Simulation summary

| compound | symmetry | case | functional | computed band gap [eV] | measured |
|---|---|---|---|---|---|
| Bi2ScAlO6 | I4/m | - | SCAN | 1.41 | - |
| ZrTiSi4 | Amm2 | (010) surface, 9.0 Å film | DFT-LDA | 0.00 | - |
| Ga3Al2P4As | Imm2 | (100) surface plane, 3.9 Å film | HSE06@PBE | 2.72 | - |
| KNaI2 | R-3m | - | PBE+D4 | 3.84 | - |
| ZrPtGe2 | Pmn21 | - | DFT (PBEsol) | 0.00 | - |
| NaCl | - | - | r²SCANh | 6.47 | band gap 9.0 eV |
| InTe | - | freestanding sheet | PBE+D3(BJ) | 1.27 | - |
| MoSn2S6 | R-3 | - | r2SCAN meta-GGA | 0.00 | - |
| TiGeSi | C2/c | (001) surface plane, 8.6 Å film | r2SCAN meta-GGA | 0.00 | - |
| IrPtO4 | Pmmm | - | r2SCAN meta-GGA | 0.00 | - |
| In2GaScN4 | I-4 | - | r²SCAN+D3(BJ) | 1.92 | - |
| BeCl2 | P-3m1 | - | LDA (VWN) | 5.62 | - |
| AuAlSe2 | Pmn2_1 | freestanding sheet, 2 layers | PBE+D3 | 0.53 | - |
| AgAl | P-6m2 | - | PBE+D3(BJ) | 0.00 | - |
| YAlSi | Cmcm | (110) surface plane, 3.7 Å film | DFT (PBEsol) | 0.00 | - |
| NaHFCl | R3m | (11-20) surface plane, 4.1 Å film | r2SCAN meta-GGA | 6.17 | - |
| Cd5S4Se | R3m | (11-20) surface plane, 6.3 Å film | r2SCAN meta-GGA | 2.09 | - |
| FeNiB2 | P21/m | - | revPBE | 0.00 | - |
| GaAs | - | (110) surface plane, 18.3 Å film | r2SCAN meta-GGA | 1.02 | bulk GaAs (cubic, F-43m): band gap 1.4 eV (298 K) |
| rhombohedral LiNbO3 | R3c | - | GLLB-SC | 6.02 | band gap 4.0 eV (approximate) |
| Cu2O | Pn-3m | (111) surface, 4.9 Å film | HSE03 | 1.80 | bulk Cu2O (cuprite, Pn-3m): band gap 2.17 eV |
| TaInPI | P3m1 | - | DFT-LDA | 0.00 | - |
| MgZnO2 | P3m1 | (11-20) surface plane, 8.2 Å film | HSE03 | 3.36 | Mg0.5Zn0.5O (alloy): band gap 4.5 eV (film, metastable solid solution) |
| hexagonal Na3Bi | P63/mmc | (0001) surface, 4.8 Å film | HSE06 hybrid DFT | 0.58 | Na3Bi (monolayer (single triple layer), (001) oriented, P63/mmc): band gap 0.44 eV (monolayer, film, 5 K, scanning tunnelling spectroscopy) |
| In4As2NSb | Pm | - | PBEsol+D3(BJ) | 0.00 | - |
| CaGa2As2 | R-3m | (11-20) surface plane, 4.0 Å film | HSE06 hybrid DFT | 1.67 | - |
| Sc6YGaN8 | P-1 | - | PBEsol0 | 1.96 | - |
| BiTaTe4 | Pmn2_1 | - | DFT (PBEsol) | 0.00 | - |
| tetragonal SiS2 | I-42d | (110) surface, 7.6 Å film | PBE0@PBE | 4.15 | - |
| Mg5ZnO6 | Cmmm | (010) surface, 19.0 Å film | PBE+D3(BJ) | 2.41 | - |
| Cs3HBr2 | P-6m2 | - | PBE+D3 | 2.83 | - |
| Sr4Al3GaSi4H4 | P3m1 | - | DFT (PBEsol) | 0.21 | - |